{"formula": "CuCrO2", "sg": "R-3m", "xc": "RPBE", "formation energy from the elements [eV/atom]": -1.32, "measured": "formation enthalpy -670.8 kJ/mol (delafossite 3R, powder, 298 K, third-law analysis of literature emf data with measured heat capacity)"}
{"formula": "As2O5", "sg": "P212121", "xc": "rVV10", "formation energy from the elements [eV/atom]": -1.09, "measured": "formation enthalpy -924.9 kJ/mol"}
{"formula": "MgCu2-type GdAl2", "xc": "BEEF-vdW", "formation energy from the elements [eV/atom]": -0.53}
{"formula": "Na7Co2O6", "sg": "C2/c", "xc": "BLYP", "formation energy from the elements [eV/atom]": -1.43}
{"formula": "half-Heusler ZrNiSn", "xc": "r²SCAN+D3", "formation energy from the elements [eV/atom]": -0.77}
{"formula": "orthorhombic BaBr2", "sg": "Pnma", "xc": "DFT (LDA)", "formation energy from the elements [eV/atom]": -2.28, "measured": "formation enthalpy -172.1 kcal/mol"}
{"formula": "BaMnO3", "sg": "P6_3mc", "xc": "revTPSS", "formation energy from the elements [eV/atom]": -2.40}
{"formula": "nine-layer rhombohedral BaRuO3", "xc": "r²SCAN+D4", "formation energy from the elements [eV/atom]": -2.08}
{"formula": "KYbSiS4", "sg": "P2_1", "xc": "r²SCAN0", "formation energy from the elements [eV/atom]": -1.65}
{"formula": "wurtz-stannite AgCd2GaS4", "xc": "DFT-r2SCAN", "formation energy from the elements [eV/atom]": -0.72}
{"formula": "C15 NbCr2", "sg": "Fd-3m", "xc": "PBE+D3", "formation energy from the elements [eV/atom]": -0.03, "measured": "formation enthalpy -5 kcal/mol, or -0.0723 eV/atom (298 K)"}
{"formula": "pyrite-type RhSe2", "xc": "DFT-r2SCAN", "formation energy from the elements [eV/atom]": -0.46}
{"formula": "C15 ZrFe2", "sg": "Fd-3m", "xc": "DFT-r2SCAN", "formation energy from the elements [eV/atom]": -0.20, "measured": "formation enthalpy -75 kJ/mol"}
{"formula": "RuGa2", "sg": "Fddd", "xc": "rVV10", "formation energy from the elements [eV/atom]": -0.32, "measured": "formation enthalpy -123 kJ/mol (give or take 0.017, by direct synthesis calorimetry)"}
{"formula": "Cs2Sb", "sg": "Pnma", "xc": "DFT-r2SCAN", "formation energy from the elements [eV/atom]": -0.58}
{"formula": "LuCo3B2", "sg": "P6/mmm", "xc": "DFT-PBEsol", "formation energy from the elements [eV/atom]": -0.59}